Simulation summary

BaSe2Te in Cc / HSE06 hybrid DFT (remark: doubtful: it relaxed to a cell whose proportions differ from the given one's by over 8%) / lowest zone-centre optic mode frequency (negative when imaginary): 25.68 1/cm
WPd2 in Immm, +3% biaxial strain in the (001) plane / EAM (force field) (remark: without LO-TO splitting) / highest-frequency Γ mode without LO–TO splitting: 176 1/cm
Ti3Cu4 in I4/mmm, +2% biaxial strain in the (001) plane, other dimensions held / r2SCAN meta-GGA / density of states N(E) averaged over approximately EF ± 0.2 eV: 0.406 states/eV per atom / spin polarization near the Fermi level: -6.57 % / largest atomic spin magnetic moment: 0.392 μ_B / total energy per atom referenced to zero strain: 10.65 meV/atom / average in-plane stress (σxx + σyy)/2 (tensile > 0): 5.985 GPa; vs experiment: unstrained Ti3Cu4 (I4/mmm): ordered moment = 0.17 μB (single crystal, for Ti, 5 K, single-crystal neutron diffraction)
RbYIn2I6 in R3 / HSE06 hybrid DFT / computed energy band gap: 3.18 eV
Mo2Ru3Ag3 in Amm2 / r2SCAN meta-GGA / density of states N(E) averaged over approximately EF ± 0.2 eV: 0.643 states/eV per atom
Ti3TaNi2 in Fmm2 / SevenNet-0 (machine-learned potential) / E_form: -0.34 eV atom⁻¹
Ga5P3As2 in Imm2 / DFT (PBEsol) (remark: without LO-TO splitting) / highest-frequency Γ mode without LO–TO splitting: 368 1/cm
LaPd2Au in P4/mmm / HSE06 hybrid DFT / volume: 19.5 Å³ per atom
ZrNBr in R-3m / rVV10 / lowest zone-centre optic mode frequency (negative when imaginary): 81.06 1/cm
t-LaVO4, at 4.5 gigapascals / r2SCAN meta-GGA / relative volume change: -3.558 %
LaAuSe2 in C2/m / r2SCAN meta-GGA / static dielectric constant κ: 14.3
B2 LuZn in Pm-3m / DFT (PBEsol) / density of states N(E) averaged over approximately EF ± 0.2 eV: 0.844 states/eV per atom / ⟨vF⟩: 4.003 10⁵ m/s / polarization-averaged intraband plasma energy: 4.821 eV / mean ρ0 × λ over crystal directions: 10.27 10⁻¹⁶ Ω m²